Ge, at 4.5 GPa by MS2 → average volume per atom 22 Å^3/atom [observed: Ge (Fd-3m) at ambient pressure: volume 22.63 Å³/atom (diffraction)]
delafossite AlCuO2 (R-3m), +1.5% uniaxial strain parallel to [11-20] by PBEsol → average volume per atom 10 Å^3/atom [observed: unstrained AlCuO2 (R-3m): volume 10.04 Å³/atom (diffraction)]